Calculated properties

With r²SCAN+rVV10, we obtain for tetragonal CO2 (No. 136) an energy of formation of -1.40 eV/atom.
With TASK, we obtain for monoclinic MgCd3ZnS3Se2 (No. 8) (ordered, space group Cm, 37% unlike pairs) a computed band gap of 2.79 eV.
Calculations on tetragonal Li2TlICl2 (No. 121) with HSE06 yield a computed smallest direct gap of 4.080 eV and a hole mass (harmonic mean over directions) of 1.143 m_e.
Calculations on hexagonal GaTe (P63/mmc) with HSE06+D3(BJ) yield a computed band gap of 0.90 eV. Experimentally, GaTe (P63/mmc) has a smallest direct gap of 1.45 eV (film, optical transmission).
With HSE06, we obtain for HfTi3N2 (P4mm) a volume of 12.9 Å³/atom.
Calculations on rhombohedral NbP6O12 (No. 148) ((0001) plane strained biaxially by +2.4%) with r²SCAN+D3(BJ) yield a strain normal to the (0001) plane of -0.075 %.
Calculations on orthorhombic C5H7Br2N5 (No. 62) with SevenNet-0+D3(BJ) (machine-learned potential) (remark: without LO-TO splitting) yield a top optical phonon of 3209 cm-1.
Calculations on In4SnSe8 (R3m) with PET-OMAD-S (machine-learned potential) yield a shear modulus (Hill average) of 9.50 GPa, a Young's modulus (Hill average) of 26.54 GPa, an elastic constant C11 of 68.23 GPa, an elastic constant C12 of 32.86 GPa, an elastic constant C13 of 26.23 GPa and an elastic constant C33 of 77.26 GPa.
With PBEsol, we obtain for hexagonal HfNbCS (No. 186) a density of states within about 0.4 eV of the Fermi level of 0.351 states/eV per atom and an energy relative to the P-6m2 order of -0.343 meV/atom.
With PET-OMAD-S (machine-learned potential), we obtain for monoclinic Al4NP2As (No. 6) (in the Ga4NP2As lattice) a shear modulus (Hill average) of 48.60 GPa, a Young's modulus (Hill average) of 123.1 GPa, a Poisson's ratio (Hill average) of 0.267, a longitudinal speed of sound in a polycrystal of 7.184 km/s, a transverse speed of sound in a polycrystal of 4.052 km/s and an elastic Debye temperature of 510.6 K.
Calculations on hexagonal Xe (No. 194) with DD-r²SCANH yield a computed band gap of 10.01 eV. As measured, Xe (solid, Fm-3m) has a band gap of 9.28 eV (exciton absorption spectrum).
Calculations on trigonal CoAgCu2Al6 (No. 156) with LDA yield a density of states within about 0.2 eV of the Fermi level of 0.190 states/eV per atom.
With PBEsol, we obtain for tetragonal AgCo4 (No. 87) ((001) plane strained biaxially by -1.5%) a lattice constant a of 5.588 Å, a lattice constant c of 3.687 Å, a density of 9.914 g/cm³, a mean distance to the nearest neighbour of 2.397 Å, a shortest distance from Ag to its first shell of neighbours of 2.561 Å and a longest distance from Ag to its first shell of neighbours of 2.561 Å.
With MS-B86bl, we obtain for monoclinic ZrNbS4 (No. 10) a density of states within about 0.2 eV of the Fermi level of 0.403 states/eV per atom.
Calculations on B2 AuY (No. 221) with PBEsol yield a density of 10.63 g/cm³, a mean distance to the nearest neighbour of 3.072 Å, a lattice constant a of 3.547 Å and a mean distance from the Au site to its 8 nearest neighbours of 3.072 Å. In the lab, it shows a = 3.559 Å (diffraction).
With HSE06, we obtain for monoclinic Au4Al4TeSe7 (No. 6) a computed smallest direct gap of 2.575 eV.
Calculations on monoclinic In2GaSb3 (No. 15) with PET-MAD-S 1.6 (machine-learned potential) yield a volume of 26.6 Å³/atom.
Calculations on cubic NbPd7 (No. 225) (P = 3 GPa) with optB86b-vdW yield a volume of 14.9 Å³/atom.
With PET-OMat-S (machine-learned potential), we obtain for trigonal Li3AgLu4Se8 (No. 164) a shear modulus (Hill average) of 21.78 GPa, a Young's modulus (Hill average) of 56.33 GPa, an elastic constant C11 of 96.23 GPa, an elastic constant C12 of 32.20 GPa, an elastic constant C13 of 18.97 GPa and an elastic constant C33 of 80.17 GPa.
With MS2, we obtain for monoclinic SnPtSe4 (No. 12) (remark: doubtful: it includes the strain energy of another functional's geometry) an energy of formation of -0.42 eV/atom.
With r²SCAN, we obtain for hexagonal Ni5Si (No. 189) (+2.25% uniaxial deformation along [11-20]) a density of states within about 0.2 eV of the Fermi level of 1.212 states/eV per atom, an energy relative to the unstrained cell of 3.457 meV/atom and a uniaxial stress, positive in tension of 4.788 GPa.
Calculations on orthorhombic Ru3Pt5 (No. 65) with PBEsol yield a volume of 14.3 Å³/atom.
Calculations on Ta3Co4Cu (Pmmm) with MACE-MPA-0 (machine-learned potential) yield a bulk modulus of 209 GPa.
With r²SCAN+D3(BJ), we obtain for monoclinic C4H3N3 (No. 7) (P = 6 GPa) a longest distance from C to its first shell of neighbours of 1.395 Å and a change in volume of -20.17 %.